Computed values

With DFT (PBE), we obtain for MgPb4Se3Te2 in Cm, monoclinic a calculated E_gap of 0.81 eV.

Calculations on LuYIr6BC3 in P-6m2 with revPBE yield a calculated E_gap of 0.00 eV.

Experiment gives bulk Sn3N4 (Fd-3m) a band gap of 1.6 eV (powder, soft X-ray absorption and emission spectroscopy). With HSEsol, we obtain for the (0001) beta-tin(IV) nitride surface (3.5-Å-thick slab) a calculated E_gap of 2.13 eV.

Calculations on As2ScTh in P4/mmm, tetragonal with DFT (PBEsol) yield a calculated E_gap of 0.00 eV.

Measurements on SrSe (Fm-3m) find a band gap of 3.81 eV (NaCl type, single crystal, 2 K, indirect, X conduction band to Γ valence band). With DFT (LDA), we obtain for NaCl-type strontium monoselenide a calculated E_gap of 2.00 eV.

Calculations on W2S3Te in Pmn21 with r2SCAN+D3(BJ) yield a calculated E_gap of 0.93 eV.

Calculations on the (100) Li2Mg surface in Cmcm, orthorhombic (9.8-Å-thick slab) with PBE+D3(BJ) yield a calculated E_gap of 0.00 eV.

Calculations on gallium(II) chloride in Pnna, orthorhombic with HSE06@PBE yield a calculated E_gap of 4.58 eV.